Crystal	Space group	experiment	Method	Volume [Å³/atom]
NF3	P63	-	r²SCAN+rVV10	14.3
TiTa2W3RuOs2Sn	P4/nmm	-	r²SCANh	15.8
Sc2O2S	P-3m1	Sc2O2S (P63/mmc): volume = 13.43 Å³/atom (diffraction)	DFT-r2SCAN	13.5
Lu2W3O12	R3	-	DFT-r2SCAN	22.2
alpha-Y2Si2O7	-	volume = 11.89 Å³/atom (diffraction)	DFT-r2SCAN	11.9
VS2	I4/m	-	DFT-r2SCAN	20.1
IrTe3	P21/c	-	r²SCAN+rVV10	27.9
Cu3Ga2VO6	P63/mcm	-	r²SCAN+U	11.1
Sb5Se5S2	C2/m	-	r²SCAN+rVV10	27.0
BiAlCl6	R3	BiAlCl6 (P21/c): volume = 29.79 Å³/atom (diffraction)	DFT-r2SCAN	28.1
LuYO3	P63/mmc	-	DFT-r2SCAN	14.6
AlSi4C4N	R3m	-	DFT-r2SCAN	10.4
Cs6Cu2Si2Te7Se	Cm	-	DFT-r2SCAN	41.7
Y4C7	P21/c	-	DFT-HSE06	14.4
SrAc2MoO6	P21/c	-	r²SCAN+U	15.7
Ba3SrCa3	R3	-	DFT-r2SCAN	54.6
Ca2H2Te	P-3m1	-	r²SCANh	21.3
Si2CS2	I-4m2	-	rev-vdW-DF2	16.4
Cs2Au5In8	R-3m	-	DFT-r2SCAN	29.8
K2TlCo8Te8	P4/mmm	-	DFT-r2SCAN	26.1
Sc2B2Se	R-3m	-	DFT-r2SCAN	13.7
Sr3LaGe4O12	Im-3m	-	r²SCAN+rVV10	11.4
HfNbBi2	P4mm	-	r²SCAN+D4	26.2
Cu2SnSiS4	P3121	-	r²SCANh	20.2